{"formula": "K2MgBr4", "sg": "Pbam", "xc": "r2SCAN+rVV10", "net spin moment [μ_B/atom]": 0.00}
{"formula": "Sr2Mn2O4Se", "sg": "Pnma", "xc": "HSE06 (on a learned potential's structures, which DFT didn't relax again where its forces were small, with any size correction from that potential's own relaxations, and in HSE06's lattice)", "HSE06-calculated migration energy E_m of Cu_i along the easiest route [eV]": 0.66}
{"formula": "Ti2GeC MAX phase", "sg": "P63/mmc", "xc": "r2SCAN", "net spin moment [μ_B/atom]": 0.00}
{"formula": "Lu3TaO7", "sg": "P-1", "xc": "HSE06", "calculated E_g [eV]": 4.86}
{"formula": "BaAgCuGeS4", "sg": "I-4", "xc": "r2SCAN+rVV10", "compression modulus [GPa]": 60}
{"formula": "Pd5Pb3", "sg": "Cmcm", "xc": "r2SCAN", "formation energy per atom [eV per atom]": -0.26}
{"formula": "SrWO4", "sg": "I41/amd", "case": "(1 1 0) surface", "xc": "r2SCAN+rVV10", "surface energy [J/m^2]": 0.66}
{"formula": "BeAl2O4", "sg": "Pmma", "xc": "r2SCAN", "shear elastic modulus [GPa]": 158, "Young's modulus [GPa]": 384, "experiment": "BeAl2O4 (Pnma): shear modulus 160 GPa (single crystal, aggregate average of measured single-crystal elastic constants), Young's modulus 446 GPa"}
{"formula": "LiW3Si6", "sg": "P4/nmm", "xc": "r2SCAN+rVV10", "remark": "the magnetic order is undecided", "net spin moment [μ_B/atom]": 0.00}
{"formula": "ThNiCu2", "sg": "R-3m", "xc": "r2SCAN", "rms group velocity of electrons at the Fermi energy [10⁵ m/s]": 2.64, "ħω_p,a [eV]": 3.08, "ω_p (E ∥ b) [eV]": 3.08, "c-axis plasma frequency [eV]": 2.50}
{"formula": "chalcopyrite AgInTe2", "xc": "HSE06+D3", "net spin moment [μ_B/atom]": 0.00}
{"formula": "Ti4Tc4Si7", "sg": "I4/mmm", "case": "(1 0 1) surface", "xc": "r2SCAN", "surface energy [J/m^2]": 1.94}